Computed values

r²SCAN+D3 gives KEuGeS4 in P21 a lattice constant a of 6.619 angstrom, a length of lattice vector b of 6.668 angstrom, a lattice parameter c of 8.509 angstrom and an angle between the a and c axes of 107.71 degrees.
RPBE predicts that LuPrSe3 in Cmcm has a lattice constant a of 4.088 angstrom, a length of lattice vector b of 13.330 angstrom and a lattice parameter c of 10.100 angstrom. Measurements on LuPrSe3 (Cmcm) find a = 4.005, b = 12.996, c = 9.865 Å (193 K, diffraction, on the paper's own axes).
r²SCAN+D3 gives TbPO4 in I41/amd a C33 of 386 GPa, a C44 of 76.3 GPa and a C66 of 15.9 GPa.
r²SCANh predicts that ZnSm2BaO5 in Pnma (remark: 4f levels left out) has a theoretical band-gap energy of 4.37 eV.